AM05 predicts that the (100) facet of tetragonal YBiSe (P4/nmm, #129) (thickness t = 6.3 Å) (remark: doubtful) has an average DOS within approximately ±0.2 eV of the Fermi level of 0.762 states/eV per atom.
r²SCAN+rVV10 predicts that orthorhombic SnO (Pca2₁, #29) has an average volume per atom of 19.0 Å³ per atom. When SnO (P4/nmm) is measured, the volume is 17.46 Å³/atom (diffraction).
r2SCAN predicts that HfZrN2 (Pmmn) has a cell length a of 3.164 Å, a lattice parameter b of 5.458 Å, a c-axis lattice parameter of 5.485 Å, a density of 10.44 g/cm³, a ⟨d_NN⟩ of 2.267 Å and a separation of the closest pair of atoms of 2.256 Å.
PBEsol predicts that tetragonal In₂Ga₃AlSb₆ (P4̄m2, #115) has a bulk elastic modulus of 48 GPa.